{"formula": "Ge4S6SeTe", "sg": "R3m", "xc": "PET-OMat-S (machine-learned potential)", "V/N [Å³ per atom]": 21.6}
{"formula": "Ga6AsP3Sb2", "sg": "P1", "xc": "LDA", "electron effective mass [m_e]": 0.05}
{"formula": "Ga2AlNP2", "sg": "I-4m2", "xc": "MS-PBEl", "remark": "doubtful: the cell isn't fully relaxed", "directionally averaged hole effective mass (harmonic mean) [m_e]": 0.295}
{"formula": "TlCdRhCl6", "sg": "P312", "case": "+1% biaxial strain in the (10-10) plane", "xc": "PBEsol", "strain-induced change in total energy [meV per atom]": 0.489, "mean in-plane stress σ∥ (positive = tensile) [GPa]": 0.283}
{"formula": "TiNbRu2", "sg": "Fm-3m", "xc": "PBEsol", "enthalpy of formation [eV atom⁻¹]": -0.46}
{"formula": "SrAu5", "sg": "P6/mmm", "xc": "BEEF-vdW", "remark": "doubtful", "density of states within about 0.2 eV of the Fermi energy [states/eV per atom]": 0.377}
{"formula": "SrAu2O2", "sg": "I41/amd", "xc": "HSE06", "calculated electronic band gap [eV]": 2.38}
{"formula": "AuCdAlTe3", "sg": "Cm", "xc": "r2SCAN", "enthalpy of formation [eV atom⁻¹]": -0.40}
{"formula": "CdAs2", "sg": "I4122", "xc": "HSE06", "calculated electronic band gap [eV]": 0.93, "experimental value": "band gap 1.0 eV (approximate value, crystalline)"}
{"formula": "CdHgZn4S6", "sg": "P3m1", "xc": "LDA", "V/N [Å³ per atom]": 20.5}
{"formula": "InAl2PAs2", "sg": "Imm2", "xc": "r2SCAN", "a-axis length [angstrom]": 4.068, "unit-cell parameter b [angstrom]": 12.15, "c lattice constant [angstrom]": 5.751, "crystallographic density Dx [g/cm^3]": 4.084, "mean NN distance [angstrom]": 2.425, "smallest first-neighbour distance of aluminum [angstrom]": 2.363}
{"formula": "BaTiN2", "sg": "P4/nmm", "xc": "PBEsol+SOC", "remark": "doubtful: it includes the strain energy of another functional's geometry", "enthalpy of formation [eV atom⁻¹]": -1.45}
{"formula": "fluorite-type SrBr2", "xc": "HSE06+BSE", "BSE refractive index at 589 nm": 2.012}
{"formula": "Ba2Bi2O2Se3", "sg": "C2/m", "xc": "r2SCAN", "remark": "doubtful", "directionally averaged hole effective mass (harmonic mean) [m_e]": 0.638}
{"formula": "zincblende SiGe", "case": "+0.75% [110] uniaxial strain", "xc": "SevenNet-l3i5 (machine-learned potential)", "lowest zone-centre optic mode frequency (negative when imaginary) [cm⁻¹]": 334.2}
{"formula": "Nb3Ag2", "sg": "Fmmm", "xc": "HSE06", "calculated electronic band gap [eV]": 0.00}
{"formula": "HgAlSF", "sg": "P3m1", "xc": "vdW-DF3-opt2", "V/N [Å³ per atom]": 23.5}
{"formula": "SrV2O6", "sg": "C2/m", "case": "+2.4% (010) biaxial strain, out-of-plane dimension fixed", "xc": "r2SCAN", "lowest zone-centre optic mode frequency (negative when imaginary) [cm⁻¹]": 74.79, "relative permittivity εr (electronic contribution, averaged over directions)": 4.245, "orientationally averaged refractive index in the long-wavelength limit": 2.060}
{"formula": "WC-type MoN", "xc": "PBEsol", "remark": "without LO-TO splitting", "highest optical phonon frequency at Γ [cm⁻¹]": 510}
{"formula": "Ag2CO3", "sg": "P21/m", "xc": "PET-OMAD-S (machine-learned potential)", "V/N [Å³ per atom]": 12.2, "experimental value": "volume 12.57 Å³/atom (diffraction)"}
{"formula": "KRb3AuICl2", "sg": "Pm", "xc": "HSE06", "remark": "doubtful: it includes the strain energy of another functional's geometry", "excess enthalpy over a mechanical mixture of P2/m Rb4AuICl2 and P2/m K4AuICl2 [meV per atom]": 1.831}
{"formula": "Cu2AuAsSe4", "sg": "I-42m", "xc": "LDA", "enthalpy of formation [eV atom⁻¹]": 0.08}
{"formula": "BaSeBr", "sg": "Immm", "xc": "r2SCAN", "lowest zone-centre optic mode frequency (negative when imaginary) [cm⁻¹]": 46.19, "relative permittivity εr (electronic contribution, averaged over directions)": 3.600, "orientationally averaged refractive index in the long-wavelength limit": 1.897}
{"formula": "γ′-TiCo3", "xc": "PBEsol", "net spin moment [μB/atom]": 0.57}